Simulation summary

Compound & Symmetry & Case & experimental value & Functional & Volume [Å³ per atom] \\
\hline
tetragonal Na2TiMoO6 & P4/mmm, #123 & - & - & AM05 & 11.5 \\
NaNO2 & Imm2 & +1% uniaxial strain along [010] & unstrained NaNO2 (Imm2): volume = 13.83 Å³/atom (diffraction) & PBEsol+D3 & 12.9 \\
orthorhombic BaSrTi2O6 & Amm2, #38 & - & - & PET-MAD-S 1.6 (machine-learned potential) & 12.4 \\
monoclinic NbWS3Te & Pm, #6 & +1% (001) biaxial strain & - & PBE+D3(BJ) & 19.8 \\
rhombohedral CoPdSi4 & R-3m, #166 & - & - & DFT-PBEsol & 14.0 \\
orthorhombic WNb2ReS8 & Pmm2, #25 & -1% (001) biaxial strain & - & rev-vdW-DF2 & 18.0 \\
trigonal TiSn3S4Se4 & P3m1, #156 & +1.5% (0001) biaxial strain & - & PBE+D3(BJ) & 23.6 \\
omega-Nb & P6/mmm, #191 & - & Nb (Im-3m): volume = 18.07 Å³/atom (diffraction) & SCAN & 18.2 \\
trigonal Na3B2V3O12 & P31m, #157 & - & - & PBE+U & 14.4 \\
cubic CaF2 & Fm-3m, #225 & -2% (001) biaxial strain & unstrained CaF2 (Fm-3m): volume = 13.59 Å³/atom (298 K, diffraction) & PET-OMat-S (machine-learned potential) & 13.6 \\
HgMg3S3Se & P3m1 & - & - & optB88-vdW & 25.1 \\
trigonal FePtNi & P3m1, #156 & - & - & PET-OMat-S (machine-learned potential) & 13.1 \\
hexagonal W6MoN7 & P-6m2, #187 & +1% (11-20) biaxial strain & - & DFT-r2SCAN & 10.3 \\
monoclinic Si2GeO6 & C2, #5 & +1.6% (001) biaxial strain & - & DFT-r2SCAN & 13.3 \\
layered alpha-LiAlO2 & - & - & LiAlO2 (P41212): volume = 10.43 Å³/atom (345 K, diffraction) & rSCAN & 7.9 \\
rock-salt CuO & - & - & CuO (C2/c): volume = 10.11 Å³/atom (diffraction) & DFT-r2SCAN & 9.2 \\
TaVS5 & Cmcm & at 6 GPa & - & rev-vdW-DF2 & 22.5 \\
rhombohedral ordered Sn0.125Si0.875C & R3m, #160 & -1% [0001] uniaxial strain & - & DFT-PBE & 11.1 \\
ScTe & P63/mmc & +3% uniaxial strain along [0001] & unstrained ScTe (P63/mmc): volume = 24.71 Å³/atom (293 K, diffraction) & AM05 & 24.8 \\
Al4PAsSb2 & P3m1 & - & - & PET-MAD-S 1.6 (machine-learned potential) & 25.5 \\
zinc-blende GaP & F-43m & - & volume = 20.24 Å³/atom (diffraction) & DFT-PBEsol & 20.1 \\
YPtBi & F-43m & - & - & MACE-MPA-0 (machine-learned potential) & 25.5 \\
tetragonal Ga2Cu & P4/mmm, #123 & - & volume = 15.59 Å³/atom (diffraction) & DFT-PBE & 17.2 \\
orthorhombic MoReS3Se & Pmm2, #25 & -0.8% (010) biaxial strain & - & rev-vdW-DF2 & 18.0 \\